compound & space group & case & method & result & expt. \\
\hline
Al2B2N3Sb & P3m1, no. 156 & - & PET-OMAD-S (machine-learned potential) & volume 11.1 Å³ per atom & - \\
InNaO & P4/mmm & +1% biaxial strain in the (001) plane, other dimensions held & DFT-PBE & electronic DOS in a window of about ±0.2 eV centered on the Fermi energy 0.221 states/eV per atom; ΔE vs. the undeformed cell 0.875 meV per atom; half-trace of the in-plane stress tensor (compression negative) 0.823 GPa & - \\
alpha-BIBO & - & ε_biax = +2.25% in the (100) plane & GW (G0W0 from PBE) & calculated VBM–CBM gap 5.82 eV & unstrained BiB3O6 (C2): band gap 4.55 eV (single crystal) \\
Ga3AlAs2P2 & P3m1, no. 156 & - & DFT-PBE & ρ 4.183 g cm⁻³; nearest-neighbor distance averaged over all atoms 2.414 Å; cell length a 3.965 Å; c-axis lattice parameter 13.06 Å; mean distance d_avg of the 4 nearest atoms from the P site 2.411 Å & - \\
Sc2PBr & P4/mmm, no. 123 & at a pressure of 8 GPa & rSCAN & electronic DOS in a window of about ±0.2 eV centered on the Fermi energy 1.086 states/eV per atom; mean Fermi velocity ⟨vF⟩ 2.855 10⁵ m/s & - \\
carbon dioxide (CO2) & P6_422, no. 181 & - & HSEsol & calculated VBM–CBM gap 8.68 eV & - \\
lonsdaleite germanium & - & [11-20] axis strained uniaxially by +1.6% & PET-OMat-S (machine-learned potential) & volume 24.2 Å³ per atom & unstrained Ge (Fd-3m): volume 22.64 Å³/atom (298 K, diffraction) \\
WMoS2Te2 & Cm, no. 8 & - & DFT-r2SCAN & conduction-band effective mass 0.56 m_0 & - \\